DFT results

crystal & space group & system & method & remark & result & expt. \\
\hline
hexagonal LaPd2Al3 & P6/mmm, No. 191 & - & r²SCAN & - & average volume per atom 18.6 Å³ per atom & volume 18.51 Å³/atom (diffraction) \\
Hf3ZnO & Cmcm & - & r2SCAN+rVV10 & metallic, and in good metals electrons carry most of the heat & κ_e at 300 K (Wiedemann–Franz, r2SCAN) 16.00 W/m·K; Debye sound velocity 2.94 km/s; highest acoustic velocity v_max over all propagation directions 5.18 km/s; lowest elastic wave velocity along any direction 2.23 km/s; polycrystalline specific acoustic impedance ρv_L 60.6 MRayl; Cahill–Watson–Pohl κ_L,min at T = 300 K 0.81 W/m·K & - \\
tetragonal BaSrO2 & P4/mmm, No. 123 & - & r²SCAN & - & magnetization M 0.00 μB per atom & - \\
orthorhombic Al2CS (110) surface & Pna2_1, No. 33 & - & r²SCAN & may be polar & surface energy γ 1.44 J/m2 & - \\
cubic MnIr2Zn & Fm-3m, No. 225 & - & r²SCAN & - & average volume per atom 13.6 Å³ per atom & - \\
Sc6MnRu5 & Immm & - & r²SCAN & - & ΔH_f -0.54 eV/atom & - \\
tetragonal Na2TiGeO5 & P4/nmm, No. 129 & - & r²SCAN & - & single-particle level of the hole polaron measured from the VBM 1.64 eV; hole self-trapping energy 0.516 eV & - \\
cubic SrW4O12 & Im-3m, No. 229 & - & PBEsol & - & calculated density 7.45 g/cm³; energy relative to competing phases -12 meV/atom; total DOS at the Fermi energy 0.16 per eV per atom & - \\
orthorhombic barium titanate (010) surface & - & - & the study of adsorption in HSE06 (starting from r2SCAN's structures) & - & oxygen adsorption energy calculated with the HSE06 hybrid functional 2.99 eV & - \\
rhombohedral hafnium nitride chloride (HfNCl) & R-3m, No. 166 & (0001)-oriented surface & r2SCAN+rVV10 & - & electron affinity (semilocal DFT) 4.31 eV; IE (semilocal DFT) 6.79 eV & - \\
orthorhombic silicon monosulfide (SiS) & Cmc2_1, No. 36 & - & r2SCAN+rVV10 for the defects, against the other code's G0W0 band edges & - & p-type limit of E_F − E_V(G0W0) -1.01 eV & - \\
inverse spinel magnesium orthotitanate (211) surface & Imma, No. 74 & - & r²SCAN & - & surface energy γ 1.35 J/m2 & - \\